{"formula": "Zr4HfSiN2", "sg": "P-6m2", "case": "lattice fixed to that of Ti4HfSiN2", "xc": "PBEsol", "density of states within about 0.2 eV of the Fermi level [states/eV per atom]": 0.480, "shear modulus (Hill average) [GPa]": 97.86, "Young's modulus (Hill average) [GPa]": 265.7, "elastic constant C11 [GPa]": 424.9, "elastic constant C12 [GPa]": 267.9, "elastic constant C13 [GPa]": 231.7}
{"formula": "CrBrI2", "sg": "Amm2", "xc": "optPBE-vdW", "remark": "not the ground state; doubtful", "hole mass (harmonic mean over directions) [m_e]": 2.736}
{"formula": "Nb2Co2SiGe", "sg": "P-4m2", "xc": "DD-r²SCANH", "calculated smallest direct gap [eV]": 1.760}
{"formula": "AgHgPS4", "sg": "I-4", "case": "lattice fixed to that of NaHgPS4", "xc": "r²SCAN", "calculated band gap [eV]": 1.3, "experimental value": "unstrained AgHgPS4 (Pc): band gap 2.63 eV (optical band gap)"}
{"formula": "InSbSe4", "sg": "P1", "xc": "rVV10", "remark": "doubtful: the cells may differ in a second way, such as a distortion that only some of them made, so their differences needn't come from the stated change", "energy relative to the P2/m order [meV/atom]": -12.69}
{"formula": "CsKNa2Mg4P4", "sg": "I4mm", "xc": "TASK", "remark": "doubtful", "hole mass (harmonic mean over directions) [m_e]": 0.864}
{"formula": "Sc2CI2", "sg": "P-3m1", "xc": "rev-vdW-DF2", "elastic constant C44 [GPa]": 11.33, "Poisson's ratio (Hill average)": 0.247}
{"formula": "Pt5Al6", "sg": "Immm", "xc": "PBEsol", "formation energy [eV/atom]": -0.9}
{"formula": "NiCu5Al4", "sg": "P3m1", "xc": "SevenNet-l3i5 (machine-learned potential)", "elastic constant C44 [GPa]": 38.44, "Poisson's ratio (Hill average)": 0.369, "longitudinal speed of sound in a polycrystal [km/s]": 5.505, "transverse speed of sound in a polycrystal [km/s]": 2.505, "elastic Debye temperature [K]": 354.9}
{"formula": "CrAu3", "sg": "I4/mmm", "xc": "PBEsol", "magnetic moment [μB/atom]": 1.0}
{"formula": "C4H5N3O5", "sg": "P-1", "case": "-2.4% equibiaxial strain in (001)", "xc": "HSE06+D3(BJ)", "electron effective mass [m_e]": 3.59}
{"formula": "ZnGa2HfO6", "sg": "P-6m2", "xc": "r²SCAN+D3(BJ)", "volume [Å³/atom]": 11}
{"formula": "MgTiO3", "sg": "I4/m", "xc": "PBEsol", "formation energy [eV/atom]": -2.9, "experimental value": "MgTiO3 (R-3): formation enthalpy -3.2619 eV/atom"}
{"formula": "W", "sg": "Cccm", "xc": "r²SCAN", "density of states within about 0.2 eV of the Fermi level [states/eV per atom]": 0.911}
{"formula": "HfCuSiAs", "sg": "P4/nmm", "case": "+2.25% shear strain between [001] and [100]", "xc": "SCAN", "density of states within about 0.2 eV of the Fermi level [states/eV per atom]": 0.163}
{"formula": "MgLa3O", "sg": "Pm-3m", "case": "at 0.5 gigapascals", "xc": "vdW-DF2", "volume [Å³/atom]": 29}